DFT results

At the r²SCAN level, Ca3SiO (Imma) (-1.2% uniaxial strain along [010]) shows a lattice parameter a of 6.648 angstrom, a b lattice parameter of 9.275 angstrom, a cell parameter along the c axis of 6.676 angstrom, a calculated density of 2.652 g cm⁻³, a mean NN distance of 2.495 angstrom and a d_min(Ca–first shell) of 2.332 angstrom. In experiments on Ca3SiO (Imma), a = 6.668, b = 9.43, c = 6.668 Å (single crystal, 295 K, single-crystal XRD, on the paper's own axes).